| Crystal | Space group | Theory | Result | expt. |
|---|---|---|---|---|
| CsRbK<sub>2</sub>O<sub>2</sub> | No. 31 | hybrid DFT (HSE06) | computed E<sub>g</sub> (direct) 3.58 eV | - |
| K<sub>3</sub>W<sub>2</sub>Cl<sub>9</sub> | No. 160 | DFT (r2SCAN) | computed E<sub>g</sub> (direct) 1.87 eV | - |
| Cs<sub>2</sub>ZnSn<sub>4</sub> | No. 5 | DFT-PBE | computed E<sub>g</sub> (direct) 1.09 eV | - |
| TlBiF<sub>6</sub> | No. 148 | hybrid DFT (HSE06) | computed E<sub>g</sub> (direct) 4.50 eV | - |
| LiCrVF<sub>6</sub> | No. 149 | r2SCAN+U | computed E<sub>g</sub> (direct) 1.55 eV | - |
| tetragonal WO<sub>3</sub> | No. 130 | r2SCAN+rVV10 | computed E<sub>g</sub> (direct) 1.58 eV | WO3 (P21/c): smallest direct gap 3.5 eV (direct optical gap, photoelectrochemical) |
| NaAl(CO3)2 | R-3 | hybrid DFT (HSE06) | computed E<sub>g</sub> (direct) 7.45 eV | - |
| Li5V4O9 | P1 | r2SCAN+U | computed E<sub>g</sub> (direct) 0.82 eV | - |
| Mg(OH)<sub>2</sub> | No. 8 | hybrid DFT (HSE06) | computed E<sub>g</sub> (direct) 6.38 eV | - |
| CuMnFeTe3 | Imm2 | DFT (r2SCAN) | computed E<sub>g</sub> (direct) 0.39 eV | - |
| Cs2SBr6 | Fm-3m | hybrid DFT (HSE06) | computed E<sub>g</sub> (direct) 2.46 eV | - |
| Cs<sub>2</sub>AgAuCl<sub>6</sub> | No. 4 | hybrid DFT (HSE06) | computed E<sub>g</sub> (direct) 1.40 eV | - |
| MnVO<sub>4</sub> | No. 7 | r2SCAN+U | computed E<sub>g</sub> (direct) 0.71 eV | - |
| CaCrO4 | I41/a | hybrid DFT (HSE06) | computed E<sub>g</sub> (direct) 3.65 eV | - |
| CoCrVO<sub>5</sub> | No. 15 | r2SCAN+U | computed E<sub>g</sub> (direct) 1.88 eV | - |
| Ba2TiSi2O8 | P4bm | DFT (r2SCAN) | computed E<sub>g</sub> (direct) 4.46 eV | - |
| MnCrI4 | P-1 | r2SCAN+U | computed E<sub>g</sub> (direct) 1.14 eV | - |
| SI2O6 | C2/c | r2SCAN+rVV10 | computed E<sub>g</sub> (direct) 2.37 eV | - |
| K2ZrS3 | P21/m | hybrid DFT (HSE06) | computed E<sub>g</sub> (direct) 2.36 eV | - |
| Mg3SbBr3 | Pm-3m | hybrid DFT (HSE06) | computed E<sub>g</sub> (direct) 1.82 eV | - |
| MgPoF<sub>6</sub> | No. 148 | hybrid DFT (HSE06) | computed E<sub>g</sub> (direct) 6.72 eV | - |
| cubic K<sub>2</sub>SiF<sub>6</sub> | No. 225 | hybrid DFT (HSE06) | computed E<sub>g</sub> (direct) 9.59 eV; volumetric mass density 2.66 g/cc; energy above the convex hull of competing phases -76 meV atom⁻¹ | optical gap 9.6 eV (powder, 7.3 K, exciton peak in synchrotron VUV luminescence excitation spectrum), density 2.665 g/cm³ (hieratite) |
| LiReO4 | R-3 | r2SCAN+rVV10 | computed E<sub>g</sub> (direct) 4.91 eV | - |
| tetragonal KSbF<sub>6</sub> | No. 132 | hybrid DFT (HSE06) | computed E<sub>g</sub> (direct) 7.72 eV | - |
| TlHfF<sub>5</sub> | No. 38 | hybrid DFT (HSE06) | computed E<sub>g</sub> (direct) 3.87 eV | - |
| CrWSi<sub>4</sub>N<sub>8</sub> | No. 6 | hybrid DFT (HSE06) | computed E<sub>g</sub> (direct) 2.22 eV | - |
| Ti<sub>2</sub>O<sub>3</sub>(SO<sub>4</sub>) | No. 22 | hybrid DFT (HSE06) | computed E<sub>g</sub> (direct) 5.21 eV; volumetric mass density 2.24 g/cc; energy above the convex hull of competing phases 25 meV atom⁻¹ | - |
| NaTl<sub>2</sub>ScBr<sub>6</sub> | No. 225 | hybrid DFT (HSE06) | computed E<sub>g</sub> (direct) 4.38 eV | - |
| Tl<sub>3</sub>AgSe<sub>2</sub> | No. 11 | hybrid DFT (HSE06) | computed E<sub>g</sub> (direct) 0.74 eV | - |
| LuOCl | No. 129 | HSE06+D3 | computed E<sub>g</sub> (direct) 6.66 eV; volumetric mass density 8.05 g/cc; energy above the convex hull of competing phases 36 meV atom⁻¹ | - |
| CoOF | No. 19 | r2SCAN+U | computed E<sub>g</sub> (direct) 1.70 eV | - |
| Li<sub>3</sub>Lu<sub>3</sub>Te<sub>2</sub>O<sub>12</sub> | No. 1 | hybrid DFT (HSE06) | computed E<sub>g</sub> (direct) 5.42 eV; volumetric mass density 7.02 g/cc | - |